DFT results

formula, space group, theory, V/N [A^3/atom], experimental value
copper beryllium aluminum sulfide CuBe₂AlS₄, "Pc, no. 7", r2SCAN, 16.3, -
HgNa₂GeS₄, "I-4, no. 82", r2SCAN, 25.1, -
Zr₂LiGe₂PS, "P4/nmm, no. 129", r2SCAN, 17.0, -
Al₂ZnGeAs₄, "P222₁, no. 17", HSE06, 22.8, -
luzonite-type In3GaAs4, P-43m, r²SCAN+rVV10, 26.7, -
NdTaO4, I-4, r2SCAN, 14.1, NdTaO4 (C2/c): volume 13.12 Å³/atom (diffraction)
rock-salt silver chloride, -, r²SCAN+rVV10, 20.8, volume 21.33 Å³/atom (diffraction)
ordered CoGa₀.₅Al₀.₅, "Fm-3m, no. 225", r2SCAN, 11.5, -
BaSr7In4O12Cl4, Cm, r²SCAN+rVV10, 17.4, -
silver bismuth technetium fluoride Ag₂₀Bi₃TcF₃₂, "I-4, no. 82", r2SCAN, 13.9, -
Cu₂Ba₄OSe₂F₄, "P-4m2, no. 115", r2SCAN, 21.3, -
hafnium tin selenide HfSnSe₄, "P2/m, no. 10", r²SCAN+rVV10, 26.0, -
nickel platinum indium nitride Ni₄Pt₂In₂N, "P4/mmm, no. 123", r2SCAN, 13.1, -
MnCo₂Al₄ intermetallic, "R-3m, no. 166", r2SCAN, 13.2, -
BiNb₆O₃₀As₅, "P-4, no. 81", r²SCAN+rVV10, 12.4, -
Mg₄B₆O₁₄, "Fmm2, no. 42", r2SCAN, 9.1, -
mercury telluride, "F-43m, no. 216", r²SCAN+rVV10, 34.7, volume 33.85 Å³/atom (diffraction)
Zn2NF, Pna21, HSE06, 13.7, -
cerium uranium oxide Ce₆UO₁₅, "P3m1, no. 156", r2SCAN, 13.5, -
Ta₃W₅Mo₄ intermetallic, "C2/m, no. 12", r2SCAN, 16.2, -
CdI2-type cobalt dioxide, -, r²SCAN+U+rVV10, 9.8, CoO2 (Cm): volume 10.12 Å³/atom (diffraction)
PbBiO₅I, "Aem2, no. 39", r²SCAN+rVV10, 17.7, -
beryllium silicon nitride, "Pca2₁, no. 29", r2SCAN, 8.6, BeSiN2 (Pna21): volume 8.36 Å³/atom (diffraction)
Cs6OTe, P21/m, r²SCAN+rVV10, 53.9, -
Zn₂La₆O₆Te₂Se₃, "I-4m2, no. 119", HSEsol, 21.2, -
Li₄OBrCl, "P4/nmm, no. 129", r2SCAN, 14.2, -
NaGe2SiP3, Pmc21, r2SCAN, 22.1, -
CdGe₅Te₆, "P3m1, no. 156", r²SCAN+D4, 28.1, -
manganese cobalt arsenide Mn₃Co₂As₅, "R-3m, no. 166", r2SCAN, 16.0, -
ordered Cu₃Ga₀.₇₅Al₀.₂₅, "Im-3m, no. 229", r2SCAN, 12.1, -
HfCa₄GeO₈, "P2₁/m, no. 11", r2SCAN, 13.0, -
Y3NbO7, C2221, r2SCAN, 13.3, -